Calculated properties

According to PBE, Nb2WMo2 (C2/m) has an average volume per atom of 16.7 Å³ per atom.
According to SCAN, a neutral Rh vacancy (9-fold site) in Rh2Al5 (P63/mmc) (28 atoms per supercell) has an electronic DOS in a window of about ±0.4 eV centered on the Fermi energy of 0.211 states/eV per atom.
At the r2SCAN+SOC level, the (11-20) surface of SnCdSeTe (R3m) (4.3 Å film) (remark: doubtful: it includes the strain energy of another functional's geometry) shows a surface energy of 0.12 J/m².
According to PBEsol, the (100) surface of InAl4P3As2 (Imm2) (8.0 Å film) has an ionization potential (IP) of 5.39 eV.
At the LDA level, a Cu-for-Mn substitution in MnNiGa (P63/mmc) (on 1 of 12 sublattice sites) shows an electronic DOS in a window of about ±0.4 eV centered on the Fermi energy of 0.680 states/eV per atom, a spin polarization near the Fermi level of -22.76 %, a total spin magnetic moment of the cell of 33.76 μB and a largest local magnetic moment (spin contribution) of 3.073 μB.
In experiments on SrNbO3 (Pm-3m), a = 4.02 Å (cubic perovskite). According to PBE, cubic perovskite SrNbO3 has a cell length a of 4.061 angstrom, a density ρ of 5.665 g/cc, an average nearest-neighbor distance ⟨d_NN⟩ of 2.199 angstrom and an average distance between Nb and its 6 nearest neighbours of 2.031 angstrom.
Measurements on bulk Sn3SSe5 (alloy, P-3m1) find an optical gap of 1.41 eV (300 K, piezoreflectance). According to PBE+D3(BJ), a 2D form of Sn3SSe5 (Cm) (number of layers: 4) has a calculated lowest direct bandgap of 0.664 eV.
At the PBEsol level, SnSi2Ge3 (Cm) shows a cell length a of 7.020 angstrom, a lattice parameter b of 12.16 angstrom, a lattice parameter c of 7.029 angstrom and a conventional unit-cell parameter β of 109.4 degrees.
At the MS2 level, spinel NiCo2S4 shows an electronic DOS in a window of about ±0.4 eV centered on the Fermi energy of 0.542 states/eV per atom.
At the PBE level, Ba2ZrTaO6 (Fm-3m) shows a heat of formation of -3.07 eV/atom.
At the PET-OMAD-S (machine-learned potential) level, a neutral Ge vacancy in Pt3PdGeSi3 (Pm) (pure-element reservoirs, 32-atom supercell) shows a ΔE_f of 0.96 eV.
At the PBEsol level, an In-for-Sb substitution in Th2SbN2 (I4/mmm) (-2% biaxial strain in the (001) plane, 1/5 doping) shows a ΔE_sub of 1.09 eV.
According to PBE, a (010) slab of SnSiO4 (Cmmm) (slab thickness = 6.5 Å) has an E_vac − E_CBM of 5.98 eV.
At the vdW-DF-cx level, the (001) surface of Ni2AuSn (Cmcm) (8.6 Å film) shows an electronic DOS in a window of about ±0.2 eV centered on the Fermi energy of 0.699 states/eV per atom.
According to HSE06@PBE, BiSb2AsSeTe5 (Cm) (remark: doubtful: the gap is so narrow that the bands may be crossed or inverted) has a calculated E_g of 0.05 eV.
At the r2SCAN level, a Cr-for-Ge substitution (4-fold site) in Sn3Ge3N8 (R-3m) (on 1 of 6 sublattice sites) (remark: doubtful) shows a total spin magnetic moment of the cell of 2 μB.